| compound | symmetry | system | functional | remark | result | measured |
|---|---|---|---|---|---|---|
| CdScGe | P6_3mc | - | PW91 | - | density of states within about 0.2 eV of the Fermi energy 0.426 states/eV per atom | - |
| Al3Cu2Pt | Fmm2 | under 3 GPa pressure | PET-OMat-S (machine-learned potential) | - | average volume per atom 14.1 Å³ per atom | - |
| Ga2PN | P-4m2 | - | r²SCAN | - | formation enthalpy -0.33 eV per atom | - |
| CuAu-I ordered InGaAs2 | P-4m2 | at 3 GPa | LDA | - | average volume per atom 23.8 Å³ per atom | - |
| Ni3AsF12 | Im-3m | - | PBE+U | - | average volume per atom 14.4 Å³ per atom | - |
| Al3P2As | P3m1 | - | GGA-PBE | - | bulk elastic modulus 77 GPa | - |
| Hf5CN4 | R-3m | under uniaxial strain of -1.5% in the [1-100] direction | PET-MAD-S 1.6 (machine-learned potential) | - | E_strained − E_unstrained 2.777 meV/atom; uniaxial stress σ (positive in tension) -4.882 GPa | - |
| NbAlO4 | Pnc2 | - | r²SCAN | - | lowest optical phonon frequency at Γ (imaginary shown as negative) 147.8 1/cm | - |
| Co6TiGe4Si2 | P-6m2 | - | r²SCAN | - | density of states within about 0.4 eV of the Fermi energy 0.601 states/eV per atom | - |
| SnPbSSe | R3m | - | MACE-MPA-0 (machine-learned potential) | - | average volume per atom 27.6 Å³ per atom | - |
| In2Sc2LaN5 | R3m | - | PET-OMAD-S+D3(BJ) (machine-learned potential) | without LO-TO splitting | highest-frequency Γ mode without LO–TO splitting 580 1/cm | - |
| Pd5AlI2 | - | sheet, +1.5% uniaxial strain in its plane, at right angles to a shortest lattice vector | r²SCAN | without LO-TO splitting | highest-frequency Γ mode without LO–TO splitting 265 1/cm | - |
| zinc-blende GaN | F-43m | - | LDA | without LO-TO splitting | highest-frequency Γ mode without LO–TO splitting 592 1/cm | highest zone-centre phonon 552 cm⁻¹ |
| Al3ScO6 | R3 | under uniaxial strain of +1.2% in the [0001] direction | GGA-PBEsol | - | a 4.906 Å; unit-cell parameter c 13.38 Å; volumetric mass density 3.963 g/cm^3; average nearest-neighbor distance 1.889 Å; shortest Al–X distance (X in the first shell) 1.863 Å; maximum distance from Al to its first-shell neighbors 2.010 Å | - |
| GdLaO2S | P3m1 | - | MACE-MPA-0 (machine-learned potential) | - | c44 62.58 GPa; Poisson's ratio from the Hill-averaged bulk and shear moduli 0.281; aggregate compressional wave velocity VP 5.228 km/s; transverse sound velocity vt of the polycrystalline aggregate 2.888 km/s; Debye temperature from elastic constants 361.4 K | - |
| TiCoSi | Pnma | - | GGA-PBEsol | - | maximum distance from Co to its first-shell neighbors 2.319 Å | - |